Calculated properties

According to r²SCAN, tetragonal intermetallic Ti2NbZn (space group I4/mmm, #139) has a cell volume per atom of 16 Å3/atom.
At the r²SCAN level, Gd3Os (space group Pnma) shows a cell volume per atom of 27 Å3/atom.
According to r²SCAN, monoclinic SrSiO3 (space group C2/c, #15) has a cell volume per atom of 14 Å3/atom.
At the r²SCAN level, orthorhombic niobium gallium carbide (Nb3GaC) (space group Cmcm, #63) shows a cell volume per atom of 15 Å3/atom.
According to r2SCAN+rVV10, orthorhombic Ti2Pb4Sb2O13 (space group Imm2, #44) has a cell volume per atom of 13 Å3/atom.
According to rev-vdW-DF2, monoclinic InAsS3 (space group Cm, #8) has a cell volume per atom of 22 Å3/atom.
According to r2SCAN+U, triclinic yttrium vanadium oxide (Y2V2O7) (space group P-1, #2) has a cell volume per atom of 15 Å3/atom.
According to r2SCAN+rVV10, zinc-blende BiIn has a cell volume per atom of 38 Å3/atom. As measured, BiIn (P4/nmm) has a volume of 29.88 Å³/atom (diffraction).
According to r²SCAN, triclinic bismuth iron gallium oxide (Bi2FeGaO6) (space group P1, #1) has a cell volume per atom of 13 Å3/atom.
At the r2SCAN+rVV10 level, monoclinic AlLiAs2O7 (space group C2, #5) shows a cell volume per atom of 11 Å3/atom.
According to r2SCAN+U, monoclinic lithium nickel fluoride (Li2Ni3F8) (space group C2/m, #12) has a cell volume per atom of 11 Å3/atom.
At the rev-vdW-DF2 level, tetragonal cadmium indium fluoride (CdIn2F4) (space group I4/mmm, #139) shows a cell volume per atom of 17 Å3/atom.
At the r2SCAN+U level, triclinic lithium tungsten oxide (Li7W5O16) (space group P1, #1) shows a cell volume per atom of 10 Å3/atom.
According to r²SCAN, tetragonal cesium lithium magnesium sulfide (CsLiMgS2) (space group I-4m2, #119) has a cell volume per atom of 25 Å3/atom.
At the r2SCAN+rVV10 level, diaspore (AlO2H) (space group Pnma, #62) shows a cell volume per atom of 7 Å3/atom. Experiment gives it a volume of 7.38 Å³/atom (diffraction).
At the r2SCAN+rVV10 level, orthorhombic Ac2Ge2Te (space group Cmmm, #65) shows a cell volume per atom of 30 Å3/atom.
According to r²SCAN, rhombohedral zinc manganese selenide (ZnMnSe2) (space group R3m, #160) has a cell volume per atom of 24 Å3/atom.
According to r2SCAN+U, triclinic lutetium tungsten oxide (LuWO4) (space group P-1, #2) has a cell volume per atom of 12 Å3/atom.
At the r2SCANh level, Ca4ZnO5 (space group R-3m) shows a cell volume per atom of 13 Å3/atom.
At the r2SCAN+D4 level, monoclinic Sb2C4O5F12 (space group C2/c, #15) shows a cell volume per atom of 14 Å3/atom. In experiments on it, the volume is 14.76 Å³/atom (diffraction).
At the r²SCAN level, MnP-type PdSi (space group Pnma) shows a cell volume per atom of 15 Å3/atom. In experiments on it, the volume is 14.65 Å³/atom (diffraction).
According to r2SCAN+U, Mg4Mo2O9 (space group C2/c) has a cell volume per atom of 11 Å3/atom.
At the r²SCAN level, triclinic NbEuNdBaO6 (space group P-1, #2) shows a cell volume per atom of 15 Å3/atom.
At the r2SCAN+U level, tetragonal nickel tantalum oxide (NiTaO4) (space group I41md, #109) shows a cell volume per atom of 11 Å3/atom.